DFT results

Crystal  Space group  Method  Cell volume per atom [Å³ per atom]  experiment
Zn2MoTi2Zr  Cmmm  DFT (r2SCAN)  16.6  -
Ga (gallium)  Cmcm  MACE-MPA-0 (machine-learned potential)  19.1  volume 18.68 Å³/atom (257 K, diffraction)